Calculated properties

Experiment gives unstrained RbBe2BO3F2 (R32) a volume of 12.53 Å³/atom (293 K, diffraction). GGA-PBEsol predicts that RbBe2BO3F2 in R32 (-3% uniaxial strain along [0001]) has a V/N of 12.3 Å³ per atom.
GGA-PBE predicts that Ru2Cu3 in No. 139 (in the unit cell of Ru2Al3) has a mean nearest-neighbor separation of 2.590 Å and an average of the 14 shortest interatomic distances from the Cu site of 2.797 Å.
DFT-LDA gives Pb2SiC in Cm (remark: doubtful) an electronic DOS in a window of about ±0.2 eV centered on the Fermi energy of 0.275 states/eV per atom.
PET-OMAD-S (machine-learned potential) gives GaSc3O6 in No. 146 ((0001)-plane biaxial strain: +2%) a V/N of 11.3 Å³ per atom.
r²SCAN predicts that Li2Ti3VO8 in No. 186 has a magnetic moment of 0.00 μB/atom.
GGA-PBEsol gives GeSb2Te4 in No. 119 (1 GPa) a V/N of 30.1 Å³ per atom.
MACE-MPA-0 (machine-learned potential) predicts that MoW2N3 in No. 139 (remark: without LO-TO splitting) has a highest optical phonon frequency at Γ of 510 1/cm.
GGA-PBEsol gives CoTiF6 in No. 225 (remark: not the ground state) an electronic DOS in a window of about ±0.2 eV centered on the Fermi energy of 0.805 states/eV per atom, an electron spin polarization in an energy window around EF of -100 % and a highest spin magnetic moment among all atomic sites of 2.580 μB.
GGA-PBE predicts that cubic perovskite KNiF3 has a V/N of 13.4 Å³ per atom.
GGA-PBE predicts that IrCo2Ni in No. 25 has a calculated electronic band gap of 0.00 eV.
r²SCAN predicts that MgZn3O4 in No. 38 (uniaxially strained by -1.6% along [010]) has a maximum first-shell bond length around oxygen of 1.983 Å and an average transverse strain of 0.591 %.
SCAN predicts that Ga2AlSb3 in No. 8 (Cm-ordered) (remark: doubtful: it includes the strain energy of another functional's geometry) has a total energy with respect to the Cc-ordered phase of -0.182 meV per atom.